DFT-PBE gives Ga6BSi2 (P-62m, No. 189) (remark: doubtful) a density of states at the Fermi energy of 0.423 states/eV per atom.
When Na3Sb (hexagonal, P63/mmc) is measured, the band gap is 1.1 eV (n-type photocathode). HSEsol gives Na3Sb (P63/mmc, No. 194) (in the Na3As lattice) a calculated minimum direct band gap of 1.510 eV.
PBE+D3(BJ) predicts that TaW3S6Te2 (P-6m2, No. 187) (-1.5% equibiaxial strain in (0001)) has an a-axis length of 3.213 Å, a length of lattice vector c of 25.11 Å, a density ρ of 8.729 g/cm³, an average nearest-neighbor distance of 2.496 Å, a minimum first-shell distance around S of 2.420 Å and a longest S bond length in the first coordination shell of 2.448 Å.
DFT-PBEsol predicts that Zr2SiN4 (I-42d, No. 122) has a CBM effective mass of 0.59 m0.
DFT (LDA) predicts that ordered In0.75Al0.25P (I-43m, No. 217) has a volume of 18.9 Å³ per atom.
revPBE predicts that PbBF4I (F-43m) has a volume of 19.2 Å³ per atom.
In the lab, Mn3PtN (Pm-3m) at ambient pressure shows a volume of 12.53 Å³/atom (diffraction). SevenNet-0 (machine-learned potential) gives Mn3PtN (R-3m) (at 4 GPa) a volume of 11.9 Å³ per atom.
PW91 gives ordered Sn0.5Ge0.5O2 (Cmmm, No. 65) (under uniaxial strain of -0.75% in the [010] direction) a calculated minimum direct band gap of 0.654 eV.